DFT results

Crystal, Space group, Theory, Remark, Result, experimental value
Cr2MoGe, "Ama2, no. 40", revTPSS, -, DOS near E_F (about ±0.2 eV) 0.704 states/eV per atom, -
GaLaCaGe, "Amm2, no. 38", LDA, -, DOS near E_F (about ±0.2 eV) 0.507 states/eV per atom; average v_F 3.053 10⁵ m/s, -
Ir2FeMo, "P4/mmm, no. 123", HSE06, -, DOS near E_F (about ±0.2 eV) 0.418 states/eV per atom; average v_F 5.073 10⁵ m/s, -
Co6RhMo, "P4/mmm, no. 123", OFR2, -, DOS near E_F (about ±0.2 eV) 1.104 states/eV per atom; spin polarization near E_F -32.58 %; largest atomic spin magnetic moment 1.449 μB, -
Hg2MgTe3, P-3m1, r²SCAN, -, DOS near E_F (about ±0.2 eV) 0.550 states/eV per atom, -
NiIr2Mo3, "P-6m2, no. 187", HSE06, -, DOS near E_F (about ±0.2 eV) 0.672 states/eV per atom, -
Au6TiY2, "P6/mmm, no. 191", mBEEF, doubtful, DOS near E_F (about ±0.2 eV) 0.689 states/eV per atom, -
NaMnAs, P4/nmm, rev-vdW-DF2+SOC, not the ground state, DOS near E_F (about ±0.2 eV) 0.619 states/eV per atom; largest atomic spin magnetic moment 1.745 μB; magnitude of the largest atomic orbital magnetic moment 0.030 μB, "ordered moment 4.01 μB (for Mn, at 14 K, by neutron diffraction)"